First-principles data

| formula | space group | theory | result | measured |
|---|---|---|---|---|
| Cu2In2Sb | #164 | MACE-MPA-0 (machine-learned potential) | single-crystal elastic constant C44 12.76 GPa; Poisson's ratio (Voigt–Reuss–Hill average) 0.416; polycrystalline P-wave velocity 3.013 km s⁻¹; shear sound speed (polycrystalline) 1.144 km s⁻¹; Debye temperature from elastic constants 138.7 K | - |
| CaLaPt2Zn2 | #164 | MACE-MPA-0 (machine-learned potential) | single-crystal elastic constant C44 25.26 GPa; Poisson's ratio (Voigt–Reuss–Hill average) 0.350; polycrystalline P-wave velocity 3.160 km s⁻¹; shear sound speed (polycrystalline) 1.517 km s⁻¹; Debye temperature from elastic constants 181.2 K | - |
| TiCuGe | #189 | PET-MAD-S 1.6 (machine-learned potential) | single-crystal elastic constant C44 90.91 GPa; Poisson's ratio (Voigt–Reuss–Hill average) 0.325; polycrystalline P-wave velocity 5.344 km s⁻¹; shear sound speed (polycrystalline) 2.720 km s⁻¹; Debye temperature from elastic constants 373.3 K | - |
| Nb6IrPd | #139 | PET-OMat-S (machine-learned potential) | single-crystal elastic constant C44 48.85 GPa; Poisson's ratio (Voigt–Reuss–Hill average) 0.383; polycrystalline P-wave velocity 5.002 km s⁻¹; shear sound speed (polycrystalline) 2.176 km s⁻¹; Debye temperature from elastic constants 282.0 K | - |
| SrMoF6 | #149 | PET-OMat-S (machine-learned potential) | single-crystal elastic constant C44 27.41 GPa; Poisson's ratio (Voigt–Reuss–Hill average) 0.327; polycrystalline P-wave velocity 3.424 km s⁻¹; shear sound speed (polycrystalline) 1.737 km s⁻¹; Debye temperature from elastic constants 221.7 K | - |
| ScZr2NbO8 | I-4 | PBEsol | single-crystal elastic constant C44 18.39 GPa | - |
| ordered Ga0.25Al0.75As0.25Sb0.75 | #156 | PBEsol+D3(BJ) | single-crystal elastic constant C44 23.09 GPa; Poisson's ratio (Voigt–Reuss–Hill average) 0.294; empirically estimated Vickers hardness 4.308 GPa; polycrystalline P-wave velocity 4.615 km s⁻¹; shear sound speed (polycrystalline) 2.492 km s⁻¹; Debye temperature from elastic constants 277.1 K | - |
| δ′-NbN | P63/mmc | PET-OMAD-S (machine-learned potential) | single-crystal elastic constant C44 187.5 GPa; Poisson's ratio (Voigt–Reuss–Hill average) 0.256; polycrystalline P-wave velocity 7.846 km s⁻¹; shear sound speed (polycrystalline) 4.495 km s⁻¹; Debye temperature from elastic constants 680.0 K | NbN (hexagonal epsilon-NbN, P63/mmc): Poisson's ratio = 0.272 (ceramic, 300 K, ultrasonic interferometry), longitudinal speed of sound = 8.77 km/s (ceramic, 300 K, ultrasonic interferometry), transverse speed of sound = 4.91 km/s (ceramic, 300 K, ultrasonic interferometry), Debye temperature = 738 K (ceramic, 300 K, from elastic constants, ultrasonic interferometry) |
| Mg2Ga2Se3Te2 | #164 | PET-OMAD-S+D3(BJ) (machine-learned potential) | single-crystal elastic constant C44 19.44 GPa; Poisson's ratio (Voigt–Reuss–Hill average) 0.284 | - |
| HfZrCSb | P63mc | PET-OMat-S (machine-learned potential) | single-crystal elastic constant C44 89.62 GPa; Poisson's ratio (Voigt–Reuss–Hill average) 0.293; polycrystalline P-wave velocity 4.890 km s⁻¹; shear sound speed (polycrystalline) 2.647 km s⁻¹; Debye temperature from elastic constants 337.1 K | - |
| YRh3Al2 | P6/mmm | PET-OMat-S (machine-learned potential) | single-crystal elastic constant C44 72.32 GPa; Poisson's ratio (Voigt–Reuss–Hill average) 0.273; polycrystalline P-wave velocity 5.754 km s⁻¹; shear sound speed (polycrystalline) 3.216 km s⁻¹; Debye temperature from elastic constants 414.5 K | - |
| MgIrSb | F-43m | PBEsol | single-crystal elastic constant C44 40.63 GPa; Poisson's ratio (Voigt–Reuss–Hill average) 0.353; polycrystalline P-wave velocity 4.278 km s⁻¹; shear sound speed (polycrystalline) 2.037 km s⁻¹; Debye temperature from elastic constants 251.9 K | - |
| discandium carbide | #166 | PET-OMAD-S (machine-learned potential) | single-crystal elastic constant C44 11.39 GPa; Poisson's ratio (Voigt–Reuss–Hill average) 0.308; polycrystalline P-wave velocity 5.748 km s⁻¹; shear sound speed (polycrystalline) 3.026 km s⁻¹; Debye temperature from elastic constants 390.1 K | - |
| PtSe | #131 | PET-OMAD-S (machine-learned potential) | single-crystal elastic constant C44 12.64 GPa; Poisson's ratio (Voigt–Reuss–Hill average) 0.419; polycrystalline P-wave velocity 3.482 km s⁻¹; shear sound speed (polycrystalline) 1.299 km s⁻¹; Debye temperature from elastic constants 158.3 K | - |
| ordered Cd0.75Zn0.25Te | #115 | PET-OMAD-S (machine-learned potential) | single-crystal elastic constant C44 22.03 GPa; Poisson's ratio (Voigt–Reuss–Hill average) 0.334; polycrystalline P-wave velocity 3.286 km s⁻¹; shear sound speed (polycrystalline) 1.639 km s⁻¹; Debye temperature from elastic constants 171.4 K | - |
| V2CSn MAX phase | - | SevenNet-l3i5 (machine-learned potential) | single-crystal elastic constant C44 44.56 GPa; Poisson's ratio (Voigt–Reuss–Hill average) 0.363; polycrystalline P-wave velocity 5.590 km s⁻¹; shear sound speed (polycrystalline) 2.595 km s⁻¹; Debye temperature from elastic constants 363.4 K | - |
| ZnInGaTe4 | I-4 | PET-OMAD-S (machine-learned potential) | single-crystal elastic constant C44 22.07 GPa; frequency of the highest optical mode at Γ in the computed cell 207.2 cm-1; energy of mixing ΔE_mix (reference states: ZnIn2Te4 and ZnGa2Te4, both in space group I-4) 0.115 meV/atom; Poisson's ratio (Voigt–Reuss–Hill average) 0.270; polycrystalline P-wave velocity 3.249 km s⁻¹; shear sound speed (polycrystalline) 1.824 km s⁻¹ | - |
| Al7P2Bi3Sb2 | #160 | PET-MAD-S 1.6 (machine-learned potential) | single-crystal elastic constant C44 27.94 GPa; Poisson's ratio (Voigt–Reuss–Hill average) 0.266; polycrystalline P-wave velocity 4.416 km s⁻¹; shear sound speed (polycrystalline) 2.495 km s⁻¹; Debye temperature from elastic constants 272.3 K | - |
| wurtzite BAs | P63mc | PBEsol | single-crystal elastic constant C44 107.0 GPa; frequency of the highest optical mode at Γ in the computed cell 711.4 cm-1; Poisson's ratio (Voigt–Reuss–Hill average) 0.149; polycrystalline P-wave velocity 7.751 km s⁻¹; shear sound speed (polycrystalline) 4.980 km s⁻¹; Debye temperature from elastic constants 681.9 K | BAs (cubic, F-43m): Poisson's ratio = 0.22; BAs (zincblende, F-43m): Debye temperature = 800 K |
| LaAgTe | #129 | PET-OMat-S (machine-learned potential) | single-crystal elastic constant C44 7.93 GPa; Poisson's ratio (Voigt–Reuss–Hill average) 0.369 | - |
| Ba2IrAgC | P4/mmm | MACE-MPA-0 (machine-learned potential) | single-crystal elastic constant C44 9.37 GPa; Poisson's ratio (Voigt–Reuss–Hill average) 0.305 | - |
| MgY2HfO6 | #148 | PET-OMAD-S (machine-learned potential) | single-crystal elastic constant C44 50.42 GPa; Poisson's ratio (Voigt–Reuss–Hill average) 0.246; polycrystalline P-wave velocity 5.976 km s⁻¹; shear sound speed (polycrystalline) 3.470 km s⁻¹; Debye temperature from elastic constants 495.2 K | - |
| K2RuO2Cl4 | #139 | MACE-MPA-0 (machine-learned potential) | single-crystal elastic constant C44 3.53 GPa; Poisson's ratio (Voigt–Reuss–Hill average) 0.296; polycrystalline P-wave velocity 2.847 km s⁻¹; shear sound speed (polycrystalline) 1.532 km s⁻¹; Debye temperature from elastic constants 167.7 K | - |
| cesium azide | #166 | PET-OMAD-S (machine-learned potential) | single-crystal elastic constant C44 0.57 GPa; Poisson's ratio (Voigt–Reuss–Hill average) 0.410; polycrystalline P-wave velocity 2.596 km s⁻¹; shear sound speed (polycrystalline) 1.014 km s⁻¹; Debye temperature from elastic constants 114.1 K | - |